DFT results

crystal, symmetry, case, method, remark, result, observed
TlKI2, #164, -, RPBE, -, volume 50.9 Å³/atom, -
Zn2Cd3MgTe6, #156, (0001)-plane biaxial strain: +1%, PBE0@PBE, -, theoretical smallest direct gap 2.439 eV, -
NbBiBa2O6, #123, P = 2.5 GPa, r2SCAN, -, volume 15.5 Å³/atom, -
SnRu2PbO6, #146, -, rSCAN, doubtful, density of states within about 0.2 eV of the Fermi level 0.248 states/eV per atom, -
Hf2SSeTe2, #156, -, LDA, -, density of states within about 0.2 eV of the Fermi level 0.216 states/eV per atom, -
Al4P3Sb, Amm2, -, PBE, -, formation energy -0.45 eV/atom, -
IrPt7Si8, Pm, -, PBEsol, -, density of states within about 0.4 eV of the Fermi level 0.240 states/eV per atom, -
1T'-TaTe2, C2/m, +1% uniaxial strain along [100], PBE+D3(BJ), -, volume 25.4 Å³/atom, unstrained TaTe2 (C2/m): volume 26.32 Å³/atom (diffraction)